Simulation summary

formula; symmetry; system; functional; mean atomic volume [A^3/atom]; measured
zinc-blende gallium mononitride; -; -1.6% uniaxial strain along [110]; HSE06; 11.3; unstrained GaN (P63mc): volume = 11.52 Å³/atom (diffraction)
TiMoGe; Pnma; -; PBEsol; 15.4; -
MnRu₂Ga; R3̄m; -; PET-OMat-S (machine-learned potential); 13.4; -
Hg₂SeTe; I2₁2₁2₁; -; Stillinger-Weber (force field); 30.8; -
BiSbS₄; P1; -; rev-vdW-DF2; 23.6; -
BaAl2HfO6; R-3; -; r2SCAN; 14.3; -
V2C; P-3m1; -; PBEsol; 10.7; V2C (Pbcn): volume = 10.99 Å³/atom (diffraction)
Nb6CrOsRu4; Immm; -; HSE06; 15.4; -